Computed values

According to r2SCAN meta-GGA, neutral Nb on the vanadium site in trigonal HfNb2VN4 (P3m1) (supercell of 32 atoms) has a mean outward shift of the defect site's first shell of neighbours of 0.038 Å and a largest shift of a host atom of 0.041 Å.
At the GGA-PBEsol level, SrAuZn2Ge (Fmm2) shows a density of states within about 0.4 eV of the Fermi level of 0.319 states/eV per atom.
According to DFT-LDA, rhombohedral InAl5N4As2 (R3) has a calculated widest gap near the Fermi level of 0.554 eV and a calculated gap between filled and empty levels of 0.554 eV.
At the r2SCAN meta-GGA level, Ti7C2N5 (R-3m) shows a formation energy of -1.71 eV per atom.
At the GGA-PBEsol level, a (11-20)-oriented surface of trigonal HgZn2S3 (P3m1) (film thickness 3.9 Å) shows a surface energy of 0.30 J/m².
According to PET-OMat-S (machine-learned potential), Ti3Pt4Si4 (Immm) has an elastic Debye temperature of 351.3 K.
At the r2SCAN meta-GGA level, a Co-for-Rh substitution in monoclinic La3Ir7Rh2 (C2/m) (1-in-6 replacement) shows a density of states within about 0.4 eV of the Fermi level of 0.803 states/eV per atom, a spin polarisation near the Fermi level of -3.41 %, a net spin moment of the cell of 2.27 μB and a largest spin moment on one atom of 1.969 μB.
At the GGA-PBEsol level, neutral Si on the Ga site in tetragonal Ta5GaSi2 (I4/mcm) (supercell of 32 atoms) shows a density of states within about 0.4 eV of the Fermi level of 0.301 states/eV per atom.
According to GGA-PBEsol, a (11-20)-oriented surface of trigonal GaB2P2Sb (P3m1) (film thickness 5.4 Å) has a surface energy of 0.94 J/m².
At the MS-B86bl level, tetragonal HfTi2VN4 (P4mm) shows a density of states within about 0.4 eV of the Fermi level of 0.521 states/eV per atom.
At the DFT-LDA level, Pd3Au4Cu (C2/m) shows a calculated band gap of 0.00 eV.
At the r2SCAN meta-GGA level, In substituting for Ag (11-fold site) in La2Ag3Cu2 (C2/m) (1 in 12) shows a density of states within about 0.4 eV of the Fermi level of 0.576 states/eV per atom.
In experiments on TiB2 (P6/mmm), the band gap is 0 eV (a metal, no gap). At the MS0 level, AlB2-type TiB2 (P6/mmm) shows a calculated band gap of 0.00 eV.
According to GGA-PBEsol, Ce substituting for Gd in Gd2Ti2O7 (Fd-3m) (1 in 8) (remark: doubtful) has a lattice constant a of 10.14 Å, a mean distance from the doped site to its 2 nearest neighbours of 2.220 Å and a change in volume per atom of 0.511 %.
According to HSE06 hybrid DFT, a (110)-oriented surface of cubic MgTaRuIr (F-43m) (film thickness 19.8 Å) has a calculated band gap of 0.00 eV.
According to r2SCAN meta-GGA, a neutral S vacancy (next to 2 Cd, 1 Hg and 1 Mg) in monoclinic Mg2Cd3HgS6 (Cm) (supercell of 36 atoms) has a calculated widest gap near the Fermi level of 2.103 eV and a calculated gap between filled and empty levels of 2.103 eV.
At the r2SCAN meta-GGA level, the neutral O interstitial in cubic Rb2TiF6 (supercell of 36 atoms) shows a largest shift of a host atom of 1.034 Å.
According to HSE06 hybrid DFT, a Sb-for-Ta substitution in hexagonal Ta2NbN3 (P63/mmc) (1-in-16 replacement) has a density of states within about 0.4 eV of the Fermi level of 0.203 states/eV per atom.
According to r2SCAN meta-GGA, a (0001)-oriented surface of hexagonal RhZn2Ga (P63/mmc) (film thickness 15.8 Å) has a mean distance to the nearest neighbour of 2.496 Å, a distance between the film's outermost nuclei of 14.23 Å and a shortest distance between two atoms of 2.416 Å.
According to GGA-PBEsol, the (11-20) surface of SrCrF6 (R-3m) (10.7 Å film) has a calculated band gap of 0.00 eV.
According to r2SCAN+SOC, neutral Zn on the Pd site (site 2 of 4) in tetragonal Ta2Pd9Zn (P4/mmm) (24-site supercell, all Δμ = 0 relative to the elemental phases) (remark: doubtful: it includes the strain energy of another functional's geometry) has a formation energy of 1.31 eV.
According to PET-OMat-S (machine-learned potential), Cr8Rh (I4/mmm) has a lowest optical phonon at the zone centre (negative if imaginary) of 119.7 cm⁻¹.
According to r2SCAN+D3(BJ), a (010)-oriented surface of orthorhombic InAlBSb3 (Imm2) (film thickness 8.3 Å) has a density of states within about 0.2 eV of the Fermi level of 0.120 states/eV per atom.
According to PBEsol+DMFT, a Cl-for-O substitution (site 1 of 3) in B-V2O5 (C2/c) (10% Cl substitution) has a largest lasting moment of a d shell in the paramagnet of 0.773 μB and a largest instantaneous moment of a d shell of 1.617 μB.
At the HSE06 hybrid DFT level, a (11-20)-oriented surface of rhombohedral Cd3ZnS4 (R3m) (film thickness 4.0 Å) shows a surface energy of 0.31 J/m².
According to GGA-PBEsol, a neutral Sc vacancy in rhombohedral Sc2GaAl2N5 (R-3m) (supercell of 40 atoms) has a calculated widest gap near the Fermi level of 1.291 eV and a calculated gap between filled and empty levels of 0.000 eV.
Experiment gives SrCuBi (P63/mmc) a = 4.62, c = 8.84 Å (single crystal, single-crystal X-ray photographs). At the r2SCAN meta-GGA level, SrCuBi (P63/mmc) shows a lattice constant a of 4.632 Å and a lattice constant c of 8.948 Å.
At the MS0 level, a (110)-oriented surface of tetragonal In2SnS (I-42d) (film thickness 6.6 Å) shows an ionization energy of 4.45 eV.
Experimentally, NaTePO5 (P-1) has a band gap of 3.83 eV (powder, 298 K, UV-vis-NIR diffuse reflectance). At the r2SCAN meta-GGA level, triclinic NaTePO5 (P-1) shows a calculated widest gap near the Fermi level of 4.282 eV and a calculated gap between filled and empty levels of 4.282 eV.
At the r2SCAN meta-GGA level, Y2InP (R-3m) shows a density of states within about 0.4 eV of the Fermi level of 0.440 states/eV per atom.
According to r2SCAN meta-GGA, a neutral Ti vacancy in tetragonal HfTi2Si2 (P4/mbm) (supercell of 30 atoms) has a mean outward shift of the defect site's first shell of neighbours of -0.051 Å and a largest shift of a host atom of 0.095 Å.
According to OFR2, a neutral W-on-Ru antisite (site 2 of 2) in VWRu6 (P-6m2) (24-atom cell, from the pure elements) (remark: doubtful: it includes the strain energy of another functional's geometry) has a formation energy of 0.12 eV.